How well do first-principles methods describe BaAg (Pnma)?

Density: calculated: PBEsol 6 g/cm³; r²SCAN+rVV10 5.81 g/cm³; r2SCAN 5.63 g/cm³ | expt.: 5.68 g/cm³ (FeB type, X-ray diffraction)
Volume: calculated: PET-OMAD-S (machine-learned potential) 33.94 Å³/atom; PBEsol 33.95 Å³/atom; r²SCAN+rVV10 35.06 Å³/atom; r2SCAN 36.14 Å³/atom | expt.: 35.86 Å³/atom (diffraction)